{"formula": "(C2N2)(Cl2)", "sg": "R-3m", "xc": "HSE06+D3", "computed min. direct gap [eV]": 4.75, "ρ [g/cm³]": 1.67, "formation energy with respect to competing phases [meV atom⁻¹]": 588}
{"formula": "CsAg5Te3", "sg": "P42/mnm", "xc": "HSEsol", "computed min. direct gap [eV]": 0.53, "ρ [g/cm³]": 7.27, "formation energy with respect to competing phases [meV atom⁻¹]": -9}
{"formula": "ZnScInSe4 (zinc scandium indium selenide)", "sg": "P21/m", "xc": "r2SCAN+rVV10", "computed min. direct gap [eV]": 1.51}
{"formula": "B1 strontium selenide", "measured": "smallest direct gap = 4.47 eV (single crystal, optical spectra)", "xc": "HSE06 hybrid DFT", "computed min. direct gap [eV]": 3.74}
{"formula": "SnW2Se6 (tin tungsten selenide)", "sg": "Pc", "xc": "r2SCAN+rVV10", "computed min. direct gap [eV]": 1.40}
{"formula": "CoZrRuO6 (cobalt zirconium ruthenium oxide)", "sg": "P21/c", "xc": "r2SCAN+U", "computed min. direct gap [eV]": 0.93}
{"formula": "NaGaSe2", "sg": "I4/mcm", "xc": "HSE06 hybrid DFT", "computed min. direct gap [eV]": 2.77, "computed SOC-corrected band gap [eV]": 2.58}
{"formula": "TlNiInI6 (thallium nickel indium iodide)", "sg": "P-1", "xc": "r2SCAN+U", "computed min. direct gap [eV]": 1.93}